Benchmark for C10H22MgN4O16P4 (P-1)

Volume. In the lab it is 9.42 Å³/atom (294 K, diffraction). Calculations give 8.839 Å³/atom with PET-OMAD-S+D3(BJ) (machine-learned potential), 9.244 Å³/atom with rVV10 and 8.98 Å³/atom with r2SCAN+rVV10.